Computed values

compound  symmetry  system  functional  remark  result  experiment
Ga2Al4AsPSb4  P3m1  -2.4% biaxial strain in the (0001) plane  PBEsol+D3(BJ)  doubtful: the gap is so narrow that the bands may be crossed or inverted  calculated minimum vertical band gap 0.054 eV  -
GaCoO3  Pm-3m  -  DFT (LDA)  -  DOS within ~0.2 eV of E_F 0.705 states/eV per atom; near-E_F spin polarization -61.56 %  -
GaAlSb2  P-4m2  +2% uniaxial strain along [110]  WC  -  calculated E_gap 0.17 eV  -
Cu2Te  Fm-3m  at p = 6 GPa  PW91+SOC  doubtful  DOS within ~0.2 eV of E_F 0.046 states/eV per atom  -
CuTaS3  Pnma  -  DFT-PBEsol  -  lattice parameter a 9.380 angstrom; lattice constant b 3.469 angstrom; unit cell dimension c 11.68 angstrom; mass density 5.953 g/cm^3; mean NN distance 2.265 angstrom; d_min(S–first shell) 2.252 angstrom  a = 9.49, b = 3.53, c = 11.82 Å (diffraction, on the paper's own axes)
ordered Mg0.375Cd0.625O  Pm  -  DFT-PBEsol  -  direction-averaged hole mass m_h (harmonic mean) 0.424 m_e  -
SnSi2C3  I-4m2  under biaxial strain of +1.2% in the (001) plane  SCAN  -  direction-averaged hole mass m_h (harmonic mean) 0.420 m_e; elastic strain energy 3.838 meV per atom; mean in-plane stress σ_∥ (positive = tensile) 4.230 GPa  -
Al3BN4  P-43m  under biaxial strain of +3.6% in the (001) plane  DFT-PBEsol  -  mass density 3.219 g/cm^3; mean NN distance 1.757 angstrom; d_min(B–first shell) 1.670 angstrom; distance from B to its farthest first-shell neighbor 1.670 angstrom; out-of-plane strain ε_⊥ for the (001) orientation -3.846 %  -
MgCr2P4O14  P-1  -  PBE+U  -  net spin moment 0.29 Bohr magnetons per atom  -
ordered In0.2Al0.8P  R3m  -1% strain applied along the [0001] axis  DFT-PBE  -  direction-averaged hole mass m_h (harmonic mean) 0.374 m_e; elastic strain energy 0.953 meV per atom; stress along the uniaxial loading direction (positive for tension) -1.376 GPa  -
PbSi2N4  Cc  -  revPBE+D3(BJ)  -  direction-averaged hole mass m_h (harmonic mean) 1.264 m_e  -
RuCoNi2  F-43m  fixed FeCoNi2 cell  revPBE  -  calculated E_gap 0.00 eV  -